DFT results

compound & space group & method & remark & formation energy [eV per atom] & measured \\
\hline
LiAu2Al & Fm-3m & PET-OMAD-S (machine-learned potential) & - & -0.56 & - \\
hexagonal IrNi$_3$SiGe & P$\bar{6}$m2 & DFT-LDA & - & -0.32 & - \\
cubic CaMg$_2$La & Fm$\bar{3}$m & HSE06 hybrid DFT & doubtful: it includes the strain energy of another functional's geometry & -0.14 & - \\
tetragonal Fe$_2$IrAl$_3$ & P4/mmm & vdW-DF2 & doubtful: it includes the strain energy of another functional's geometry & -0.46 & - \\
cubic TiIrCoAl & F$\bar{4}$3m & r²SCAN+rVV10 & doubtful: it includes the strain energy of another functional's geometry & -0.92 & - \\
tetragonal RhCo$_4$Ga$_5$ & P4/mmm & r2SCAN meta-GGA & doubtful & -0.29 & - \\
tetragonal Sc$_2$AuAl$_4$Ge$_2$ & I4/mmm & PET-OMat-S (machine-learned potential) & - & -0.41 & - \\
VGe2 & I4/mmm & r2SCAN meta-GGA & - & -0.08 & - \\
Ca2CdPBi & Cmc21 & HSE06 hybrid DFT & doubtful: it includes the strain energy of another functional's geometry & -0.84 & - \\
orthorhombic La$_3$Rh$_4$Sn$_4$ & Immm & LAK & doubtful: it includes the strain energy of another functional's geometry & -0.76 & - \\
cubic ScAuLiAl & F$\bar{4}$3m & HSE06 hybrid DFT & - & -0.71 & - \\
monoclinic BiSeI & P2$_1$/m & r²SCAN+rVV10 & - & -0.62 & BiSeI (Pnma): formation enthalpy = -102.7 kJ/mol (powder, 298 K, EMF of concentration cells) \\
Cd4Zn3S2Se5 & R3m & PET-OMat-S (machine-learned potential) & - & -0.44 & - \\
ordered HgS₀.₂Se₀.₂Te₀.₆ & No. 160 & PET-MAD-S 1.6 (machine-learned potential) & - & -0.20 & - \\
hexagonal CeLi$_2$Zn$_3$ & P6/mmm & DFT (PBEsol) & - & -0.10 & - \\
cubic Fe$_4$Ti$_3$Si & Im$\bar{3}$m & HSE06 hybrid DFT & doubtful: it includes the strain energy of another functional's geometry & -0.09 & - \\
monoclinic Hg$_6$S$_4$SeTe & Cm & BEEF-vdW & doubtful: it includes the strain energy of another functional's geometry & -0.02 & - \\
CdZn3S3Te & R3m & r2SCAN meta-GGA & - & -0.80 & - \\
tetragonal Ba$_2$CoPtN & P4/mmm & WC & not the ground state; doubtful: it includes the strain energy of another functional's geometry & -0.48 & - \\
tetragonal Na$_2$AlBO$_4$ & I$\bar{4}$ & DFT (PBEsol) & - & -2.40 & - \\
rhombohedral Hf$_2$Zr$_2$TiO$_{10}$ & R3m & TPSS & doubtful: it includes the strain energy of another functional's geometry & -3.36 & - \\
La2Zn5In3 & P-4m2 & DFT-LDA & doubtful: it includes the strain energy of another functional's geometry & -0.35 & - \\
rhombohedral Y$_2$ScInO$_6$ & R$\bar{3}$ & r2SCAN meta-GGA & - & -3.31 & - \\
rhombohedral BaSrSn$_2$H$_{12}$ & R$\bar{3}$m & DFT (PBEsol) & - & -0.06 & - \\
tetragonal Ca$_2$AlBiO$_6$ & I4/m & r2SCAN meta-GGA & - & -2.50 & - \\
cubic Cs$_3$AsF$_6$ & Fm$\bar{3}$m & SCAN+rVV10 & - & -2.71 & - \\
tetragonal Co$_8$Ga & I4/mmm & HSE06 hybrid DFT & doubtful: it includes the strain energy of another functional's geometry & -0.18 & - \\
orthorhombic Ni$_2$Pd$_2$Sn$_3$ & Amm2 & PET-OMat-S (machine-learned potential) & - & -0.20 & - \\
tetragonal Ti$_6$ZnSn & P4/mmm & PET-MAD-S 1.6 (machine-learned potential) & - & -0.20 & - \\
trigonal HfV$_3$Pb$_2$C$_2$ & P3m1 & RPA@r²SCAN & - & -0.32 & - \\
NaScRuH6 & F-43m & DFT (PBEsol) & - & -0.47 & - \\
rhombohedral LuSiO & R$\bar{3}$m & MACE-MPA-0 (machine-learned potential) & - & -2.31 & - \\